Calculated properties

crystal; space group; system; functional; remark; result; lab value
Mg2CdZnTe4; P-4m2; +2% biaxial strain in the (110) plane; DFT-HSE06; -; computed minimum direct band gap 2.252 eV; -
PbFeO3; Pm-3m; -; rSCAN; -; volume 11.4 Å3/atom; -
Sn6Si3Ge; R3m, #160; -; PBEsol+D3; doubtful: it includes the strain energy of another functional's geometry; heat of formation 0.11 eV/atom; -
In5As3SO2; Pmm2, #25; -0.8% uniaxial deformation along [100]; DFT-PBEsol; -; "E_strain 0.381 meV/atom; σ (uniaxial, tension positive) -0.586 GPa"; -
cesium sodium thallium fluoride Cs2NaTlF6; Fm-3m, #225; -; DFT-HSE06; -; lowest zone-center optical phonon frequency (negative if imaginary) 65.91 cm^-1; -
HgGeS; P3m1; -; MS0; doubtful: the gap is so narrow that the bands may be crossed or inverted; computed band gap Eg 0.11 eV; -
EuGe2-type BaSi2; -; -1.6% uniaxial deformation along [11-20]; DFT-HSE06; -; computed band gap Eg 0.00 eV; unstrained BaSi2 (orthorhombic BaSi2 type, Pnma): band gap 1.3 eV (300 K, indirect)
intermetallic ZrCu2Sn2; I4/mmm, #139; -; DFT (LDA); -; lowest zone-center optical phonon frequency (negative if imaginary) 36.45 cm^-1; -
palladinite (PdO); -; +1% uniaxial deformation along [001]; LAK; -; volume 13.3 Å3/atom; unstrained PdO (P42/mmc): volume 12.23 Å³/atom (diffraction)
Cs2MoBr5; P4/mmm; -; DFT-HSE06; not the ground state; heat of formation -1.44 eV/atom; -
molybdenum titanium carbide MoTi4C5; I4/m, #87; -; MS-PBEl; -; density of electronic states g(E) within roughly 0.2 eV on either side of the Fermi level 0.284 states/eV per atom; -
CdAl2Se3Te; P1, #1; -; DFT-PBEsol; doubtful; hole conductivity effective mass (directional harmonic mean) 0.381 m_0; -